We ran r²SCAN+rVV10 on Heusler Co$_2$MnSi and found that its net magnetization is 1.25 μ_B/atom. In experiments on it, the saturation moment per atom is 1.27 μB. When RbCoF3 (Pm-3m) is calculated with BEEF-vdW (remark: in its own antiferromagnetic order), the net magnetization is 0.00 μ_B/atom. When Pd2MnSn (Fm-3m) is calculated with PBE+D3, the net magnetization is 1.03 μ_B/atom. Measurements on it find a saturation moment per atom of 1.05 μB (ground state). We ran r²SCAN+D4 on orthorhombic BaGd$_2$ZnO$_5$ (Pnma, orthorhombic) (remark: in its own antiferromagnetic order) and found that its net magnetization is 0.00 μ_B/atom. When MnP-type IrSi (Pnma) is calculated with LAK (remark: in its own antiferromagnetic order), the net magnetization is 0.00 μ_B/atom. We ran HSE06 on α-MnAs (P63/mmc) and found that its net magnetization is 2.00 μ_B/atom. Experimentally, MnAs (P63/mmc) has a saturation moment per atom of 1.65 μB (0 K, absolute saturation). When ZrIr (Pm-3m) is calculated with vdW-DF-cx, the net magnetization is 0.00 μ_B/atom. We ran r²SCAN-L on VCl3 (R-3) and found that its net magnetization is 0.50 μ_B/atom. We ran vdW-DF-cx on galaxite (MnAl$_2$O$_4$) (remark: in its own antiferromagnetic order) and found that its net magnetization is 0.00 μ_B/atom. When monoclinic TaNi$_3$ is calculated with r²SCANh, the net magnetization is 0.00 μ_B/atom. When EuTiO3 (Pm-3m) is calculated with PBE0 (remark: in its own antiferromagnetic order), the net magnetization is 0.00 μ_B/atom. Experiment gives EuTiO3 (perovskite, slightly tetragonal at low temperature, I4/mcm) a saturation moment per atom of 1.346 μB (powder, SQUID magnetometry). When rock-salt YbP is calculated with rev-vdW-DF2, the net magnetization is 0.00 μ_B/atom. When A15 Ti$_3$Ir (Pm-3n, cubic) is calculated with vdW-DF2, the net magnetization is 0.00 μ_B/atom. We ran PBE on stannite Cu$_2$CoSnS$_4$ (remark: in its own antiferromagnetic order) and found that its net magnetization is 0.00 μ_B/atom. We ran vdW-DF2 on monoclinic NiPS$_3$ (C2/m, monoclinic) (remark: in its own antiferromagnetic order) and found that its net magnetization is 0.00 μ_B/atom. We ran HSEsol on Heusler Ni$_2$VSn (Fm-3m, cubic) (remark: in its own antiferromagnetic order) and found that its net magnetization is 0.00 μ_B/atom. When Magnéli phase Ti$_4$O$_7$ is calculated with PBEsol, the net magnetization is 0.06 μ_B/atom. We ran MS2 on Cr$_2$GeC MAX phase (P6$_3$/mmc, hexagonal) and found that its net magnetization is 0.47 μ_B/atom. We ran rVV10 on Ba2YCu3O7 (Pmmm) and found that its net magnetization is 0.00 μ_B/atom. When orthorhombic Ba$_2$GdInTe$_5$ (Cmc2$_1$, orthorhombic) is calculated with r²SCAN+D4 (remark: in its own antiferromagnetic order), the net magnetization is 0.00 μ_B/atom. When monoclinic KEuGeS$_4$ (P2$_1$, monoclinic) is calculated with HSE06+D3, the net magnetization is 0.86 μ_B/atom. When tetrahedrite Cu$_{12}$Sb$_4$S$_{13}$ is calculated with r²SCAN+rVV10, the net magnetization is 0.07 μ_B/atom. When brownmillerite Sr$_2$Co$_2$O$_5$ (Ima2, orthorhombic) is calculated with r²SCAN+D3 (remark: in its own antiferromagnetic order), the net magnetization is 0.00 μ_B/atom. We ran BLYP on tetragonal La$_5$Si$_3$ (I4/mcm, tetragonal) and found that its net magnetization is 0.00 μ_B/atom. When alpha′-NaV$_2$O$_5$ is calculated with revPBE (remark: in its own antiferromagnetic order), the net magnetization is 0.00 μ_B/atom. We ran vdW-DF2 on full-Heusler Ru$_2$VGe and found that its net magnetization is 0.25 μ_B/atom. When lithiophilite (LiMnPO$_4$) is calculated with PBE+D3 (remark: D3 may have made this false; in its own antiferromagnetic order), the net magnetization is 0.00 μ_B/atom. We ran optB86b-vdW on Mn2ZnAs2 (P-3m1) (remark: in its own antiferromagnetic order) and found that its net magnetization is 0.00 μ_B/atom. When orthorhombic Mn$_2$SiO$_4$ (Pnma, orthorhombic) is calculated with AM05 (remark: in its own antiferromagnetic order), the net magnetization is 0.00 μ_B/atom. When alpha-Na$_2$IrO$_3$ is calculated with SCAN, the net magnetization is 0.17 μ_B/atom. We ran RPBE on CoGa2O4 (Imma) (remark: in its own antiferromagnetic order) and found that its net magnetization is 0.00 μ_B/atom. When tetragonal Cr$_5$Si$_3$ (I4/mcm, tetragonal) is calculated with vdW-DF-cx, the net magnetization is 0.00 μ_B/atom.